{"formula": "Ag2ReI6", "sg": "R-3", "xc": "r2SCAN+rVV10", "largest atomic moment [μB]": 2.02, "magnetisation [T]": 0.00, "lead of parallel spins over the best other order [meV per magnetic atom]": -37}
{"formula": "MnPdF6", "sg": "P312, #149", "xc": "r2SCAN+U", "largest atomic moment [μB]": 3.98, "magnetisation [T]": 0.00, "lead of parallel spins over the best other order [meV per magnetic atom]": -20.5}
{"formula": "KCrVF6", "sg": "P63mc, #186", "xc": "r2SCAN+U", "largest atomic moment [μB]": 2.36, "magnetisation [T]": 0.00, "lead of parallel spins over the best other order [meV per magnetic atom]": -61.5}
{"formula": "cubic Laves phase LuCo2", "sg": "Fd-3m", "xc": "r²SCAN", "largest atomic moment [μB]": 1.53, "magnetisation [T]": 0.59, "size of the spin polarisation at Fermi level [%]": 67, "lead of parallel spins over the best other order [meV per magnetic atom]": 63.3}
{"formula": "CrVO4-type TiPO4", "sg": "Cmcm, #63", "xc": "r²SCAN", "largest atomic moment [μB]": 0.66, "magnetisation [T]": 0.00, "lead of parallel spins over the best other order [meV per magnetic atom]": -37}
{"formula": "tau-MnAl", "sg": "P4/mmm, #123", "xc": "r²SCAN", "largest atomic moment [μB]": 3.16, "magnetisation [T]": 0.00, "size of the spin polarisation at Fermi level [%]": 0.0, "lead of parallel spins over the best other order [meV per magnetic atom]": -47, "expt.": "MnAl (L1_0, P4/mmm): saturation magnetisation = 0.704 T (298 K); MnAl (τ, P4/mmm): ordered moment = 1.94 μB (for Mn)"}
{"formula": "MgMn2Ni4Sn", "sg": "P4/mmm, #123", "xc": "r²SCAN", "largest atomic moment [μB]": 3.85, "magnetisation [T]": 1.08, "size of the spin polarisation at Fermi level [%]": 45, "lead of parallel spins over the best other order [meV per magnetic atom]": 42}
{"formula": "CaEuNH", "sg": "R3m", "xc": "r²SCAN", "largest atomic moment [μB]": 6.59, "magnetisation [T]": 1.22, "lead of parallel spins over the best other order [meV per magnetic atom]": 4}
{"formula": "TiCrBe4", "sg": "P-3m1", "xc": "r²SCAN", "largest atomic moment [μB]": 2.75, "magnetisation [T]": 0.00, "size of the spin polarisation at Fermi level [%]": 0.0, "lead of parallel spins over the best other order [meV per magnetic atom]": -174}
{"formula": "FeThI5Br", "sg": "P1, #1", "xc": "r2SCAN+U", "remark": "the magnetic order is undecided", "largest atomic moment [μB]": 3.61, "magnetisation [T]": 0.00, "lead of parallel spins over the best other order [meV per magnetic atom]": 0.0}
{"formula": "SrCaRe2O6", "sg": "Pmn21, #31", "xc": "r²SCAN", "largest atomic moment [μB]": 1.20, "magnetisation [T]": 0.00, "lead of parallel spins over the best other order [meV per magnetic atom]": -403}
{"formula": "Be3Co2O5", "sg": "Cc, #9", "xc": "r2SCAN+U", "largest atomic moment [μB]": 2.44, "magnetisation [T]": 0.00, "lead of parallel spins over the best other order [meV per magnetic atom]": -22.6}
{"formula": "MnCo3B2", "sg": "Fmm2, #42", "xc": "r²SCAN", "largest atomic moment [μB]": 2.81, "magnetisation [T]": 1.45, "size of the spin polarisation at Fermi level [%]": 21, "lead of parallel spins over the best other order [meV per magnetic atom]": 73}
{"formula": "AcGe", "sg": "Cmcm, #63", "xc": "r²SCAN", "largest atomic moment [μB]": 0.13, "magnetisation [T]": 0.09, "size of the spin polarisation at Fermi level [%]": 11, "lead of parallel spins over the best other order [meV per magnetic atom]": 16}
{"formula": "Ag3O2", "sg": "Immm", "xc": "r²SCAN", "largest atomic moment [μB]": 0.23, "magnetisation [T]": 0.00, "size of the spin polarisation at Fermi level [%]": 0.0, "lead of parallel spins over the best other order [meV per magnetic atom]": -2}
{"formula": "Li7CuF9", "sg": "C2, #5", "xc": "r²SCAN", "remark": "the magnetic order is undecided", "largest atomic moment [μB]": 0.78, "magnetisation [T]": 0.08, "lead of parallel spins over the best other order [meV per magnetic atom]": 0.0}
{"formula": "Mn2VO4", "sg": "P41, #76", "xc": "r2SCAN+U", "largest atomic moment [μB]": 4.07, "magnetisation [T]": 0.00, "lead of parallel spins over the best other order [meV per magnetic atom]": -21}
{"formula": "Sr2TiIrO6", "sg": "C2/m, #12", "xc": "r²SCAN", "largest atomic moment [μB]": 0.44, "magnetisation [T]": 0.10, "size of the spin polarisation at Fermi level [%]": 92, "lead of parallel spins over the best other order [meV per magnetic atom]": 19}
{"formula": "CuZn(OH)3Cl", "sg": "P21/m, #11", "xc": "r2SCAN+rVV10", "largest atomic moment [μB]": 0.68, "magnetisation [T]": 0.00, "lead of parallel spins over the best other order [meV per magnetic atom]": -1}
{"formula": "RbBaGdH6", "sg": "Pmn21, #31", "xc": "r²SCAN", "largest atomic moment [μB]": 6.83, "magnetisation [T]": 0.00, "lead of parallel spins over the best other order [meV per magnetic atom]": -3}
{"formula": "Cs2CdCrCl6", "sg": "P42/mnm, #136", "xc": "GGA-PBE", "largest atomic moment [μB]": 3.33, "magnetisation [T]": 0.16, "lead of parallel spins over the best other order [meV per magnetic atom]": 9}
{"formula": "Co3Pt4In", "sg": "P4/mmm, #123", "xc": "r²SCAN", "largest atomic moment [μB]": 2.26, "magnetisation [T]": 0.73, "size of the spin polarisation at Fermi level [%]": 45, "lead of parallel spins over the best other order [meV per magnetic atom]": 53}
{"formula": "YbNiBiF", "sg": "P4/nmm, #129", "xc": "r²SCAN", "remark": "the magnetic order is undecided", "largest atomic moment [μB]": 0.61, "magnetisation [T]": 0.13, "size of the spin polarisation at Fermi level [%]": 41, "lead of parallel spins over the best other order [meV per magnetic atom]": 0.0}
{"formula": "beta-Pu2O3", "xc": "r²SCAN", "remark": "the magnetic order is undecided", "largest atomic moment [μB]": 4.28, "magnetisation [T]": 0.00, "lead of parallel spins over the best other order [meV per magnetic atom]": 0.0, "expt.": "ordered moment = 0.6 μB (for Pu, below 19 K, by neutron diffraction, on a polycrystal)"}